DFT results

[DFT (r2SCAN)] HfZrCN (space group P4mm), neutral C vacancy (V(C)) (next to 5 Hf and 1 Zr), 48-atom host supercell: average outward displacement of the defect's nearest neighbors = 0.066 Å, largest displacement magnitude among host-lattice atoms = 0.071 Å
[DFT (r2SCAN)] MgCd3Po4 (space group I-42m), In-for-Mg substitution (In(Mg)), 1 of 4 replaced: unit-cell parameter a = 6.801 Å, lattice parameter c = 13.33 Å, average distance from the dopant site to its 4 nearest neighbors = 2.991 Å, relative change in mean atomic volume = 1.343 %
[DFT (PBEsol)] chalcopyrite zinc silicon arsenide: crystal density = 4.724 g/cm3, average nearest-neighbour interatomic distance = 2.387 Å, unit-cell parameter a = 5.594 Å, lattice parameter c = 10.93 Å, mean interatomic distance between arsenic and its 4 nearest neighbouring atoms = 2.404 Å [measured: density 4.7 g/cm³ (chalcopyrite), a = 5.61, c = 10.88 Å]
[DFT (PBEsol)] Ru3Ir (space group P63/mmc), (10-10) surface, 9.3 Å film: E_surf = 3.42 J/m^2
[DFT (PBEsol)] Ru3CoNi2Al6 (space group Amm2), neutral Co-on-Al antisite (next to 6 Al, 4 Ni and 4 Ru), 24-atom cell: DOS within ~0.4 eV of EF = 0.631 states/eV per atom, spin polarization near EF = -13.73 %, total spin moment ms of the cell = 2.19 μ_B, largest single-site spin moment (m_max) = 1.430 μ_B
[DFT (r2SCAN)] Ca5SbP2 (space group Fmmm): DOS within ~0.4 eV of EF = 0.272 states/eV per atom
[hybrid DFT (HSE06)] HgSbP (space group P3m1), (11-20) surface, 9.6 Å film: calculated minimum direct energy gap = 0.563 eV
[HSE06+D3] HgPF6Br (space group P1), 2D slab, 2L: average nearest-neighbour interatomic distance = 1.812 Å, vertical distance between the top and bottom atoms = 10.99 Å, avg. interlayer spacing = 6.404 Å
[r2SCAN+D3(BJ)-ATM] In6N2P3As (space group Cm), neutral In vacancy (V(In)) (site 2 of 4), 36-atom host supercell (remark: doubtful: the moment doesn't fit the electron count, so bands are partly filled on this k-mesh): total spin moment ms of the cell = 0.674 μ_B, largest single-site spin moment (m_max) = 0.044 μ_B
[DFT (r2SCAN)] W2Ru6SiGe3 (space group I4mm): formation energy = -0.20 eV/atom
[PBE0-1/3] Mg3Sn2ZnO6 (space group Pm), neutral O vacancy (V(O)) (next to 4 Mg), 24-atom host supercell: calculated widest band gap in the vicinity of the Fermi level = 2.574 eV, calculated occupied-unoccupied gap = 2.574 eV
[DFT (r2SCAN)] Li2AlBS4 (space group I-4), Si-for-B substitution (Si(B)), 1 of 8 replaced (remark: doubtful: the moment doesn't fit the electron count, so bands are partly filled on this k-mesh): total spin moment ms of the cell = 0.750 μ_B, largest single-site spin moment (m_max) = 0.175 μ_B
[DFT (r2SCAN)] (0001) Sc4HfAl2 surface (space group R-3m), 7.3-Å-thick slab: DOS within ~0.2 eV of EF = 1.472 states/eV per atom
[rev-vdW-DF2] Hf2TiSnS8 (space group P2/m): calculated VBM–CBM gap = 0.20 eV
[DFT (PBEsol)] Pd5Ni2 (space group I4/mmm), Al-for-Ni substitution (Al(Ni)), 1 of 10 replaced: substitution energy = -2.23 eV
[optB88-vdW] TiS (space group P63/mmc), Sn substituting for Ti, 1 in 18: DOS within ~0.4 eV of EF = 0.714 states/eV per atom
[r2SCAN+SOC] Zr3AuC (space group Cmcm): DOS within ~0.2 eV of EF = 0.532 states/eV per atom
[HSEsol] TiZnIn2 (space group P4/mmm): DOS within ~0.4 eV of EF = 0.270 states/eV per atom
[vdW-DF-cx] (11-20) Y2AsSb surface (space group P63/mmc), 10.4-Å-thick slab: vacuum work function = 3.67 eV
[DFT (r2SCAN)] CuAuSn (space group I4/mmm): volume = 18.1 Å3/atom
[hybrid DFT (HSE06)] Cu6NbWTe8 (space group P-4m2), neutral Cu vacancy (V(Cu)) (site 2 of 3), vs. pure elements, 32 atoms/cell (remark: doubtful: it includes the strain energy of another functional's geometry): formation energy = 0.06 eV
[hybrid DFT (HSE06)] ScPt2Ag (space group I4/mmm), Cd substituting for Ag, 1 in 8: DOS within ~0.4 eV of EF = 0.271 states/eV per atom
[hybrid DFT (HSE06)] (110) TaMnRuGa surface (space group F-43m), 4.3-Å-thick slab: magnetic moment = 0.73 Bohr magnetons per atom
[DFT (r2SCAN)] CsMnF4 (space group P4/n), neutral F vacancy (V(F)) (3-fold site), 24-atom host supercell: total spin moment ms of the cell = 17 μ_B, largest single-site spin moment (m_max) = 4.142 μ_B
[hybrid DFT (HSE06)] (100) Ag5Cu3 surface (space group I4mm), 9.9-Å-thick slab: vacuum work function = 4.11 eV
[DFT (PBEsol)] KAuH3 (space group I4/mmm): unit-cell parameter a = 5.634 Å, lattice parameter c = 8.383 Å
[MN12-SX] BaCO3 (barium carbonate) (space group Imm2), S-for-O substitution (S(O)) (4-fold site), 1 of 18 replaced: calculated widest band gap in the vicinity of the Fermi level = 4.604 eV, calculated occupied-unoccupied gap = 4.604 eV
[vdW-DF] Co7Pd2Ni (space group P3m1): DOS within ~0.4 eV of EF = 0.969 states/eV per atom, spin polarization near EF = -63.24 %, largest single-site spin moment (m_max) = 1.742 μ_B
[r2SCAN+D3(BJ)] NbW2ReSe8 (space group Imm2), neutral antisite Re on the W sublattice (Re(W)), vs. pure elements, 24 atoms/cell: formation energy = 1.45 eV
[hybrid DFT (HSE06)] (001) Ba2NiN2 surface (space group I4/mmm), 18.9-Å-thick slab: magnetic moment = 0.40 Bohr magnetons per atom
[DFT (PBEsol)] GeSi9C2 (space group Pmm2): DOS within ~0.4 eV of EF = 0.073 states/eV per atom
[hybrid DFT (HSE06)] (001) ScMoO4F surface (space group C2/m), 14.8-Å-thick slab: calculated minimum direct energy gap = 5.407 eV